1. brownmillerite In2Sr2O5 (Ima2, no. 46): r2SCAN energy of formation -2.39 eV/atom
2. B2 NiMn (Pm-3m), at 20 GPa: PBE volume 11.2 Å³/atom; vs measured: NiMn (Pm-3m) at ambient pressure: volume 13.23 Å³/atom (diffraction)
3. zinc-blende GaP: PET-OMat-S (machine-learned potential) volume 20.9 Å³/atom; vs measured: volume 20.24 Å³/atom (diffraction)
4. BN, 2D sheet, +0.8% biaxial strain in its plane: PBE lowest optical phonon at the zone centre (negative if imaginary) 804.7 cm⁻¹
5. ordered Hf0.6Ti0.4N (R-3m, no. 166), -0.75% biaxial strain in the (0001) plane: PBEsol volume 10.5 Å³/atom
6. ordered In0.75Ga0.25As (R3m, no. 160), +1.6% biaxial strain in the (0001) plane, other dimensions held: LDA energy relative to the unstrained cell 5.922 meV/atom, mean in-plane stress, positive in tension 2.229 GPa
7. MoSSe, 2D sheet: PBEsol (remark: doubtful) electron affinity 4.32 eV
8. MgZn4O5 (I-4m2), -1.5% uniaxial strain along [001]: SevenNet-0 (machine-learned potential) volume 12.4 Å³/atom
9. CdCuO2 (P4/mmm): PBE density 7.195 g/cm³, mean distance to the nearest neighbour 2.084 Å, lattice constant a 3.885 Å, lattice constant c 3.180 Å, mean distance from the Cd site to its 8 nearest neighbours 2.510 Å
10. Ag2BaS2 (P-3m1, no. 164), +1.5% biaxial strain in the (10-10) plane: PBEsol energy relative to the unstrained cell 3.349 meV/atom, mean in-plane stress, positive in tension 1.537 GPa
11. FeNbO4 (I-4m2): TPSS (remark: not the ground state) largest spin moment on one atom 4.055 μB
12. TaV4WC6 (P-6), +1.6% biaxial strain in the (0001) plane, other dimensions held: PET-OMat-S (machine-learned potential) energy relative to the unstrained cell 10.47 meV/atom, mean in-plane stress, positive in tension 10.30 GPa
13. As4SeS (P-3m1): r²SCAN+D3(BJ) density 5.274 g/cm³, mean distance to the nearest neighbour 2.528 Å, lattice constant a 3.626 Å, lattice constant c 22.71 Å, mean distance from the As site to its 6 nearest neighbours 2.809 Å
14. WS3 (Pm-3m, no. 221): r2SCAN bulk modulus 103 GPa
15. tetragonal perovskite MnCaO3: PBE (remark: doubtful) mean electron mass 0.37 m_e
16. ZnSnSSe, 2D sheet, on the lattice of SnCdSSe: PBEsol (remark: doubtful) ionization energy 4.91 eV
17. LaY4N5 (R-3m): HSE06 theoretical smallest direct gap 1.304 eV
18. AlIn2N2As (Pm, no. 6): revPBE theoretical band gap 0.00 eV
19. ordered In0.75Sc0.25N (Pm, no. 6): PBEsol bulk modulus 139 GPa
20. SnAuSc (F-43m, no. 216), on the lattice of LuAuSn: HSE06 theoretical band gap 0.24 eV
21. α-cristobalite SiO2 (P41212), -1% biaxial strain in the (100) plane: HSE06@PBE theoretical band gap 7.44 eV; vs measured: unstrained SiO2 (amorphous, fused silica): band gap 8.9 eV
22. ZrSnO4 (Cmmm): AM05 theoretical smallest direct gap 2.084 eV
23. InBN2 (R3m, no. 160): optB88-vdW mean electron mass 0.16 m_e
24. HfZrS4 (C2/m), -0.5% biaxial strain in the (100) plane: PBE+D3(BJ) lattice constant a 13.07 Å, lattice constant b 3.599 Å, lattice constant c 6.231 Å, density 5.128 g/cm³, mean distance to the nearest neighbour 2.535 Å, shortest distance from Hf to its first shell of neighbours 2.531 Å